Simulation summary

- Ru4Rh (I4/m): vdW-DF-cx calculated E_gap 0.00 eV
- NbNi5 (F-43m): SCAN calculated E_gap 0.00 eV
- Sc2TiGe (Cmcm): WC calculated E_gap 0.00 eV
- MgPd5Sn (P4/mmm): PBEsol+SOC calculated E_gap 0.00 eV
- zinc silicate-V (Imma), (100) in-plane biaxial strain of -1.2%: hybrid DFT (HSE06) calculated E_gap 4.27 eV; vs measured: unstrained Zn2SiO4 (willemite, R-3): band gap 5.4 eV
- CdI2-type silicon disulfide (P-3m1), [0001]–[1-100] shear strain: +2.25%: DD-RSH-CAM calculated E_gap 2.45 eV
- NbMo4Co (F-43m): hybrid DFT (HSE06) (remark: not the ground state) calculated E_gap 0.00 eV
- NbRh7 (Fm-3m): DFT (LDA) calculated E_gap 0.00 eV
- BaCrO4 (I41/a), -0.5% uniaxial strain along [100]: hybrid DFT (HSE06) calculated E_gap 3.90 eV; vs measured: unstrained BaCrO4 (Pnma): band gap 2.63 eV (powder, UV-visible diffuse reflectance)
- Cd2SnGeBi4 (Ama2): hybrid DFT (HSE06) calculated E_gap 0.00 eV
- PbMn2Cl6 (P-31m): DFT (LDA) calculated E_gap 1.49 eV
- C17H10FN3O2 (P-1), at 1.5 gigapascals: HSE06+D3(BJ) calculated E_gap 3.11 eV
- MgZrPdAg (F-43m): MS-B86bl calculated E_gap 0.00 eV
- SrAu2Ga2 (P4/nmm), at 1 gigapascals: hybrid DFT (HSE06) calculated E_gap 0.00 eV
- Ba2CdSe2F2 (P-4m2): hybrid DFT (HSE06) calculated E_gap 2.88 eV
- K2ZrTaO6 (Fm-3m), (001) in-plane biaxial strain of +1.5%: HSEsol calculated E_gap 0.00 eV